First-principles data

Task: estimate the mBJ result for manganese silicon nitride (space group Pna2_1, no. 33) (ferromagnetic).
Answer: largest local magnetic moment (spin contribution) 4.349 μ_B

Task: estimate the DFT (PBE) result for MoZrN2 (space group P4/mmm).
Answer: V/N 11.2 Å³ per atom

Task: estimate the DFT (PBE) result for Cd2Bi (space group P6/mmm, no. 191) (at the lattice parameters of In2Bi).
Answer: average band velocity magnitude at EF 8.321 10⁵ m/s

Q: What does HSE06 hybrid DFT give for KCu2NbSe4 (space group Ama2)?
A: The computed energy gap is 2.32 eV.

Task: estimate the GFN1-xTB (tight binding) result for WMoSe4 (space group P-6m2, no. 187) ((0001) in-plane biaxial strain of +2.4%, no out-of-plane cell relaxation) (remark: without LO-TO splitting).
Answer: highest-frequency Γ mode without LO–TO splitting 294 cm-1

Task: estimate the DFT (PBEsol) result for Sr2YVO6 (space group Fm-3m, no. 225).
Answer: V/N 13.2 Å³ per atom

Task: estimate the r2SCAN meta-GGA result for TaNbC (space group P3m1, no. 156) (P3m1 chemical order, 40% hetero-pairs).
Answer: density of states N(E) averaged over approximately EF ± 0.4 eV 0.306 states/eV per atom

Task: estimate the HSEsol result for BaSrZr2O6 (space group P4/mmm, no. 123).
Answer: computed energy gap 4.74 eV

In the lab, unstrained ZrO2 (baddeleyite, P21/c) shows a size of the birefringence of 0.07 (single crystal, at 589 nm). In the lab, unstrained ZrO2 (phase not stated) shows an electronic permittivity of 4.8 (from refractive index squared) and a refractive index of 2.19.
Task: estimate the DFT (PBEsol) result for anatase-type zirconium(IV) oxide (space group I4_1/amd, no. 141) (uniaxial [001] strain of +1.5%).
Answer: lowest optical phonon frequency at Γ (imaginary shown as negative) 119.6 cm-1, average electronic part of the relative permittivity 4.471, zero-frequency electronic refractive index (directional average) 2.114 and birefringence (ne − no) -0.048

When unstrained Tl2As2SnS6 (P-3) is measured, the band gap is 1.68 eV (powder, diffuse reflectance).
Task: estimate the HSE06@PBE result for Tl2As2SnS6 (space group P-3, no. 147) (uniaxial [0001] strain of +0.5%).
Answer: computed Eg (direct) 1.773 eV

Experiment gives unstrained SiP2 (Pbam) an optical gap of 1.89 eV (300 K, optical absorption).
Task: estimate the HSE06@PBE result for GeAs2-type silicon diphosphide (+4.5% shear deformation between [010] and [001]).
Answer: computed energy gap 1.84 eV

Q: What does PET-MAD-S 1.6 (machine-learned potential) give for LiPTe2 (space group R3m, no. 160)?
A: The c11 is 23.24 GPa, the c12 is 55.20 GPa, the c13 is 8.69 GPa, the c33 is 31.39 GPa and the c44 is 3.94 GPa.

Task: estimate the DFT-LDA result for lanthanum ditelluride (space group Pa-3, no. 205).
Answer: computed energy gap 0.00 eV

Q: What does rigid-ion Morse (force field) give for SnSiO4 (space group Pnc2, no. 30) (remark: doubtful: it relaxed to a cell whose proportions differ from the given one's by over 8%)?
A: The V/N is 10.5 Å³ per atom.

Task: estimate the r2SCAN meta-GGA result for La3Ti2AlO9 (space group P4/mmm) (-1% biaxial strain in the (100) plane).
Answer: V/N 11.6 Å³ per atom

Task: estimate the WC result for strontium hafnium oxide (space group Imma, no. 74) (under biaxial strain of -1.5% in the (001) plane) (remark: doubtful).
Answer: hole eff. mass (directional harmonic avg.) 1.978 m_0

Experimentally, Ti (P63/mmc) has a volume of 17.64 Å³/atom (diffraction).
Q: What does r2SCAN meta-GGA give for face-centered cubic titanium?
A: The V/N is 17.3 Å³ per atom.

Q: What does DFT (PBE) give for Y3GaN4 (space group P3m1, no. 156) (at a pressure of 16 GPa)?
A: The V/N is 14.5 Å³ per atom.

Task: estimate the MACE-MPA-0 (machine-learned potential) result for CdGeAs4O2 (space group P-6m2, no. 187) (remark: doubtful: it relaxed to a cell whose proportions differ from the given one's by over 8%).
Answer: lowest optical phonon frequency at Γ (imaginary shown as negative) -255.7 cm-1

Task: estimate the r2SCAN meta-GGA result for CuZnInSb2 (space group Pmmm).
Answer: V/N 22.9 Å³ per atom

Q: What does r2SCAN+D3(BJ) give for ScNbSe2Te2 (space group P-6m2)?
A: The ΔEf is -0.90 eV atom⁻¹.

Task: estimate the r2SCAN meta-GGA result for InAgHf2O6 (space group I-42m).
Answer: ΔEf -2.66 eV atom⁻¹

Q: What does DFT-LDA give for GePbC2 (space group P-6m2, no. 187)?
A: The bulk elastic modulus is 76 GPa.

Measurements on unstrained WMoS4 (alloy, P63/mmc) find a smallest direct gap of 1.92 eV (80 K, reflectance).
Task: estimate the PBE+D3(BJ) result for WMoS4 (space group R3m, no. 160) (uniaxial [11-20] strain of +1%).
Answer: computed Eg (direct) 1.514 eV